Formula, Space group, Functional, Remark, Result, measured
Nd10OSe14, I41/acd, r²SCAN+D3, -, lattice parameter a 15.640 Å; unit cell dimension c 20.681 Å, "a = 15.598, c = 20.629 Å (293 K, diffraction)"
manganese phosphorus triselenide (MnPSe3), R-3, r²SCAN, in its own antiferromagnetic order, net magnetic moment μ 0.00 μB per atom, -